Calculated properties

| compound | space group | case | functional | volume [Å³ per atom] | experiment |
|---|---|---|---|---|---|
| ZrPbO3 | P4mm, No. 99 | - | MACE-MPA-0 (machine-learned potential) | 15.2 | ZrPbO3 (Pbam): volume = 14.27 Å³/atom (100 K, diffraction) |
| MoW3S2Se6 | Pm, No. 6 | +1.5% uniaxial deformation along [010] | optB88-vdW | 20.8 | - |
| CuAg | P4/mmm, No. 123 | -1.5% uniaxial deformation along [001] | PET-OMAD-S (machine-learned potential) | 14.0 | - |
| ordered Sn0.5Ge0.4Si0.1 | R3m, No. 160 | - | GFN1-xTB (tight binding) | 28.5 | - |
| VTa3O10 | Pm, No. 6 | biaxially strained by -1.6% in the (001) plane | SevenNet-l3i5 (machine-learned potential) | 13.5 | - |
| VYO3 | Pm-3m, No. 221 | - | PET-OMat-S (machine-learned potential) | 11.8 | VYO3 (Pnma): volume = 11.14 Å³/atom (diffraction) |
| ordered InP0.5As0.5 | P-4m2, No. 115 | - | DFT-r2SCAN | 27.1 | - |
| AlYN2 | Pm, No. 6 | - | PET-OMat-S (machine-learned potential) | 12.2 | - |